Computed values

compound, space group, case, functional, remark, result, measured
Ga5PAs3Sb, Cm, -, DFT (r2SCAN), -, calculated band gap 0.77 eV, -
insoluble anhydrite (CaSO₄), -, "+1% biaxial strain in the (100) plane, other dimensions held", DFT (PBEsol), -, mean electron mass 0.52 electron masses, -
O4 Rh1 Sr2, "I4/mmm, no. 139", -, DFT (PBEsol), -, volume 13.4 Å³ per atom, -
ordered Pd₂Si₀.₅Ge₀.₅, "P-6m2, no. 187", at 9 GPa, DFT (PBEsol), -, lattice constant a 4.168 Å; lattice constant c 5.447 Å; density 10.66 g/cm³; mean distance to the nearest neighbour 2.502 Å; shortest distance from Si to its first shell of neighbours 2.407 Å; longest distance from Si to its first shell of neighbours 2.407 Å, -
C1 N2 Ta2 W1, "Pm, no. 6", -1.2% biaxial strain in the (010) plane, PET-MAD-S 1.6 (machine-learned potential), -, "energy relative to the unstrained cell 7.033 meV/atom; mean in-plane stress, positive in tension -7.981 GPa", -
hcp La, "P6₃/mmc, no. 194", "+3% biaxial strain in the (0001) plane, other dimensions held", DFT (LDA), -, "density of states within about 0.2 eV of the Fermi level 1.842 states/eV per atom; energy relative to the unstrained cell 10.57 meV/atom; mean in-plane stress, positive in tension 1.612 GPa", -
orthorhombic InS, "Pnnm, no. 58", started as P21/c, hybrid DFT (HSE06), -, calculated smallest direct gap 2.350 eV, "smallest direct gap 2.58 eV (orthorhombic, single crystal, 10 K, optical absorption)"
Pt1 S4 Sn1, "P2/m, no. 10", -1% biaxial strain in the (100) plane, PBE+D3(BJ), -, lattice constant a 5.379 Å; lattice constant b 3.596 Å; lattice constant c 6.194 Å; density 6.127 g/cm³; mean distance to the nearest neighbour 2.423 Å; shortest distance from Pt to its first shell of neighbours 2.398 Å, -
Ga2 La1, "P6/mmm, no. 191", -, DFT (PBEsol), -, volume 23.0 Å³ per atom, volume 23.79 Å³/atom (diffraction)
Mg1 O3 Sn1, "R3c, no. 161", -, DFT (PBEsol), -, volume 11.2 Å³ per atom, -
ordered Ba₀.₅Sr₀.₅NbO₃, "P4/mmm, no. 123", +2% biaxial strain in the (100) plane, SevenNet-l3i5 (machine-learned potential), -, volume 14.4 Å³ per atom, -
Ge1 O1, -, atomically thin sheet, DFT (r2SCAN), without LO-TO splitting, top optical phonon 705 cm⁻¹, -
ordered Ta₀.₅Nb₀.₅As₀.₅P₀.₅, "Imm2, no. 44", +1% biaxial strain in the (100) plane, DFT (PBE), "doubtful: the k-mesh, or the interpolation on it, may be too coarse", density of states within about 0.2 eV of the Fermi level 0.152 states/eV per atom, -
Ga2 I1 P1, "P3m1, no. 156", -, DFT (LDA), -, volume 28.6 Å³ per atom, -
SnGeTe2, -, "sheet, +1% biaxial strain in its plane", DFT (PBEsol), -, lowest optical phonon at the zone centre (negative if imaginary) 45.69 cm⁻¹, -
Cd2 S3 Zn1, "P3m1, no. 156", -, Stillinger-Weber (force field), -, volume 23.0 Å³ per atom, -
Hf2 O10 Sn3, "Cmmm, no. 65", -, DFT (PBE), without LO-TO splitting, top optical phonon 731 cm⁻¹, -
Nb3Mn8Al, P3m1, -, DFT (PBE), -, volume 12.9 Å³ per atom, -
Hg2 Mg1 N2, "P-3m1, no. 164", -, PBE+D3, doubtful: it includes the strain energy of another functional's geometry, energy of formation 0.58 eV per atom, -
Hf1 O6 Pb1 Sr2, "I4/m, no. 87", -, DFT (PBE), doubtful: it includes the strain energy of another functional's geometry, energy of formation -2.51 eV per atom, -
Ag1 As1 Cl1 In1, "I2₁2₁2₁, no. 24", +2% biaxial strain in the (001) plane, DFT (PBE), -, volume 30.4 Å³ per atom, -
BaZnOS, Cmcm, +3.6% biaxial strain in the (100) plane, DFT (PBEsol), -, volume 20.0 Å³ per atom, "unstrained BaZnOS (Cmcm): volume 19.47 Å³/atom (240 K, diffraction)"
paraelectric hexagonal YGaO₃, -, -, SevenNet-l3i5 (machine-learned potential), -, lowest optical phonon at the zone centre (negative if imaginary) 99.49 cm⁻¹, -
Ga1 Mg1 N4 Sc1 Sn1, "Pm, no. 6", -, DFT (PBEsol), -, bulk modulus 142 GPa, -